At the r2SCAN level, Fe substituting for Zn (site 1 of 3) in Zn3TeO6 [R3] (16.7% Fe) (remark: doubtful: the moment doesn't fit the electron count, so bands are partly filled on this k-mesh) shows a calculated largest gap near EF of 0.930 eV and a calculated energy separation between the highest filled and lowest empty states of 0.000 eV.
At the PBE level, a neutral Cs vacancy in α-CsCl [Pm-3m] (32-atom cell) (remark: doubtful: the moment doesn't fit the electron count, so bands are partly filled on this k-mesh) shows a calculated largest gap near EF of 5.652 eV and a calculated energy separation between the highest filled and lowest empty states of 0.000 eV. Experiment gives undoped CsCl (CsCl type, Pm-3m) a band gap of 8.3 eV (mostly low-temperature values).
At the PBE level, a neutral vacancy on the oxygen sublattice (next to 2 Hf) in hafnium zirconium oxide HfZrO4 [P-4m2] (24-atom cell) shows a calculated largest gap near EF of 2.748 eV and a calculated energy separation between the highest filled and lowest empty states of 1.158 eV.
At the PBE+D3 level, a neutral cadmium-on-zinc antisite defect in cadmium zinc sulfide CdZnS2 [P-4m2] (32-atom cell) shows a calculated largest gap near EF of 1.463 eV and a calculated energy separation between the highest filled and lowest empty states of 1.463 eV.
According to HSE06@PBE, Rb substituting for K (10-fold site) in K4HgP2 [R-3m] (1 in 16) has a calculated largest gap near EF of 1.608 eV and a calculated energy separation between the highest filled and lowest empty states of 1.608 eV.
At the PBE0@PBE level, a neutral S-on-Se antisite in Zn2SSe [R3m] (28-atom cell) shows a calculated largest gap near EF of 3.333 eV and a calculated energy separation between the highest filled and lowest empty states of 3.333 eV.
According to PBE, a neutral vacancy on the magnesium sublattice (6-fold site) in Mg2SiGeO6 [Cm] (30-atom cell) (remark: doubtful: the moment doesn't fit the electron count, so bands are partly filled on this k-mesh) has a calculated largest gap near EF of 2.884 eV and a calculated energy separation between the highest filled and lowest empty states of 0.000 eV.
At the HSE06@PBE level, a neutral sulfur-on-tellurium antisite defect (site 2 of 2) in Zn4SSeTe2 [P3m1] (32-atom cell) shows a calculated largest gap near EF of 1.123 eV and a calculated energy separation between the highest filled and lowest empty states of 1.123 eV.
At the r2SCAN level, a substitutional chlorine impurity at the fluorine site in lithium fluoride LiF [Fm-3m] (1 in 27) shows a calculated largest gap near EF of 8.941 eV and a calculated energy separation between the highest filled and lowest empty states of 8.941 eV. As measured, undoped LiF (Fm-3m) has a band gap of 13.6 eV (direct, at zone centre).
At the HSE06 level, a neutral cadmium-on-tellurium antisite defect in wurtzite CdTe [P6_3mc] (36-atom cell) (remark: doubtful) shows a calculated largest gap near EF of 0.977 eV, a net μ_spin per cell of 2 μ_B and a largest on-site spin moment of 0.172 μ_B. When CdTe (P63mc) is measured, the band gap is 1.47 eV (film, UV-Vis absorption).
According to PBE0@PBE, the cadmium zinc aluminum oxide CdZnAl4O8 [F-43m] has a calculated largest gap near EF of 5.752 eV and a calculated energy separation between the highest filled and lowest empty states of 5.752 eV.
At the PBE0@PBE level, the sodium gallium aluminum oxide Na2GaAlO4 [C2/m] shows a calculated largest gap near EF of 6.280 eV and a calculated energy separation between the highest filled and lowest empty states of 6.280 eV.
At the PBE+D3(BJ) level, MoW3S2Se6 [P3m1] shows a calculated largest gap near EF of 0.647 eV and a calculated energy separation between the highest filled and lowest empty states of 0.647 eV.
At the PBE level, a neutral Ge-on-Si antisite (site 2 of 2) in Ge3Si3N8 [C2] (28-atom cell) shows a calculated largest gap near EF of 2.937 eV and a calculated energy separation between the highest filled and lowest empty states of 2.937 eV.
At the LDA level, a substitutional oxygen impurity at the nitrogen site (next to 1 Ge and 2 Si) in GeSi5N8 [I-4] (1 in 16) shows a calculated largest gap near EF of 1.966 eV and a calculated energy separation between the highest filled and lowest empty states of 0.000 eV.
According to HSE06@PBE, a substitutional mercury impurity at the lithium site in ferroelectric TaLiO3 (1 in 14) has a calculated largest gap near EF of 3.874 eV, a calculated energy separation between the highest filled and lowest empty states of 1.231 eV, a net μ_spin per cell of 1 μ_B and a largest on-site spin moment of 0.359 μ_B. When undoped TaLiO3 (R3c) is measured, the band gap is 4.8 eV (powder, UV-vis diffuse reflectance).
At the optB86b-vdW level, a substitutional hafnium impurity at the lanthanum site in rhombohedral perovskite AlLaO3 (1 in 8) shows a calculated largest gap near EF of 4.118 eV and a calculated energy separation between the highest filled and lowest empty states of 0.000 eV. As measured, undoped AlLaO3 (perovskite, R-3c) has a band gap of 5.6 eV.
According to PBE+D3, Ga substituting for Cd in CdZnTe2 [P-4m2] (1 in 8) has a calculated largest gap near EF of 0.522 eV and a calculated energy separation between the highest filled and lowest empty states of 0.000 eV.
At the r2SCAN+D3(BJ) level, a neutral vacancy on the bromine sublattice in SbOBr [P4/nmm] (24-atom cell) (remark: doubtful: the moment doesn't fit the electron count, so bands are partly filled on this k-mesh) shows a calculated largest gap near EF of 1.611 eV and a calculated energy separation between the highest filled and lowest empty states of 0.000 eV.
According to HSE06, a substitutional bismuth impurity at the selenium site in a sheet of WSSe (14.3% Bi) has a calculated largest gap near EF of 1.544 eV, a calculated energy separation between the highest filled and lowest empty states of 0.375 eV, a net μ_spin per cell of 1 μ_B and a largest on-site spin moment of 0.205 μ_B.
According to HSE06@PBE, a neutral tin-on-zinc antisite defect (site 2 of 2) in zinc hafnium tin oxide Zn2HfSnO6 [R3] (40-atom cell) (remark: doubtful) has a calculated largest gap near EF of 2.314 eV.
According to mBJ, Al substituting for Si (site 3 of 3) in Ge5Si3 [Cm] (1 in 12) has a calculated largest gap near EF of 1.060 eV and a calculated energy separation between the highest filled and lowest empty states of 0.000 eV.
According to r2SCAN, substitutional antimony in diamond cubic Si (1 in 32) has a calculated largest gap near EF of 0.688 eV and a calculated energy separation between the highest filled and lowest empty states of 0.000 eV. Experimentally, undoped Si (diamond cubic, Fd-3m) has a band gap of 1.12 eV (300 K, absorptance spectroscopy with Tauc analysis).
According to HSE06, T2-Al2MgC2 has a calculated largest gap near EF of 2.517 eV and a calculated energy separation between the highest filled and lowest empty states of 2.517 eV.